DFT results

Crystal	Space group	Case	Method	Remark	Result	expt.
YCo3B2	P6/mmm	-	BLYP	-	spin moment of Co 0.00 μB	-
CrOCl	Pmmn	-	PBE+D3	-	energy of formation -1.62 eV/atom	formation enthalpy -566.47 kJ/mol (298 K)
isoferroplatinum (FePt3)	-	-	vdW-DF-cx	in its own antiferromagnetic order	net moment 0.00 μB/atom	FePt3 (disordered, Fm-3m): saturation moment per atom 1 μB (disordered by plastic deformation, 24.9 at.% Fe)
Ni3TeO6	R3	-	vdW-DF3-opt2	-	net moment 0.20 μB/atom	-
Rb2ZrF6	P-3m1	-	DFT (PBE)	the highest polar mode's	TO phonon at Γ 474 cm⁻¹	-
Ag2MoO4	Fd-3m	-	r2SCAN0	of the electrons alone, at long wavelengths	refractive index 2.00; birefringence 0.000	-
Tl4Nb2S11	P-1	-	PBE0	-	computed band gap 2.77 eV	-
Pr3Ga3Ge2O10S3	P-62c	-	r2SCAN0	-	volume 15.4 Å³/atom	-
rhombohedral Bi2Te3	R-3m	r2SCAN+rVV10 optimized structure	HSE06 with spin-orbit coupling	-	computed least direct gap 0.19 eV	smallest direct gap 0.18 eV
terbium iron garnet (Tb3Fe5O12)	-	-	PBE+U	-	bulk modulus 148 GPa	-
NaV2O5	Pmmn	-	PBE0	-	volume 12.5 Å³/atom	volume 12.12 Å³/atom (diffraction)
pyrite-type MnTe2	Pa-3	-	DFT (PBEsol)	-	spin moment of Mn 2.22 μB	ordered moment 5 μB (cubic, for Mn, 4.2 K)
BiSeI	Pnma	-	revTPSS	-	lattice constant a 8.721 Å; lattice constant b 4.211 Å; lattice constant c 10.824 Å	a = 8.707, b = 4.22, c = 10.584 Å (on the paper's own axes)
Na2MoO4	Fd-3m	on the r2SCAN structure	RPA	-	energy of formation -2.15 eV/atom	formation enthalpy -1465 kJ/mol (298 K)
SrCd2Sb2	P-3m1	-	PBE0	-	energy of formation -0.65 eV/atom	-
Ba2TiO4	P21/c	-	revPBE	-	volume 18.8 Å³/atom	volume 17.61 Å³/atom (diffraction)